When NbIr3 (space group Pm-3m) (+2% uniaxial strain along [110]) is calculated with OFR2, the volume is 14.9 Å³ per atom. In the lab, unstrained NbIr3 (Pm-3m) shows a volume of 14.72 Å³/atom (diffraction).
When Zn<sub>4</sub>Mg<sub>2</sub>S<sub>3</sub>Te<sub>3</sub> (space group #156) (same cell size and shape as Cd<sub>2</sub>Zn<sub>4</sub>S<sub>3</sub>Te<sub>3</sub>) is calculated with PBEsol+D3, the theoretical band gap is 0.34 eV.
When SiSe<sub>2</sub> (space group #20) is calculated with r2SCAN+D4 (remark: without LO-TO splitting), the highest zone-center phonon is 463 cm⁻¹. In experiments on SiSe2 (bulk chain structure of edge-sharing tetrahedra, Ibam), the highest zone-centre phonon is 515 cm⁻¹ (Raman).
We ran r2SCAN meta-GGA on Mo<sub>2</sub>Ta<sub>3</sub>Nb<sub>4</sub> (space group #164) (same cell size and shape as Nb<sub>4</sub>W<sub>3</sub>Mo<sub>2</sub>) and found that its lowest optical phonon at the zone centre (negative if imaginary) is 89.11 cm⁻¹.
We ran r2SCAN meta-GGA on Ca<sub>4</sub>Cu<sub>4</sub>As<sub>2</sub>BiSb (space group #44) and found that its volume is 22.0 Å³ per atom.
We ran HSE06 hybrid DFT on PtTa<sub>3</sub>Hf<sub>2</sub> (space group #166) and found that its lowest optical phonon at the zone centre (negative if imaginary) is 82.52 cm⁻¹.
When AlWNb<sub>2</sub> (space group #225) is calculated with MS2, the volume is 16.6 Å³ per atom.
When LiNi<sub>4</sub>Sb (space group #12) is calculated with SOGGA11, the density of states within about 0.2 eV of the Fermi level is 0.955 states/eV per atom.
When SnAg<sub>2</sub>MgS<sub>4</sub> (space group #111) (under biaxial strain of -2% in the (001) plane) is calculated with PET-OMat-S (machine-learned potential), the energy relative to the unstrained cell is 3.126 meV/atom and the mean in-plane stress, positive in tension is -1.040 GPa.
When cristobalite-type PNO (space group #24) (under biaxial strain of -1% in the (010) plane) is calculated with r2SCAN meta-GGA, the longest distance from N to its first shell of neighbours is 1.558 Å and the strain normal to the (010) plane is 0.044 %.
We ran DFT (PBEsol) on InNi<sub>3</sub>Si<sub>2</sub> (space group #191) (remark: without LO-TO splitting) and found that its highest zone-center phonon is 393 cm⁻¹.
We ran DD-r2SCANH on SrGeO2 (space group Pmmn) and found that its theoretical smallest direct gap is 3.971 eV.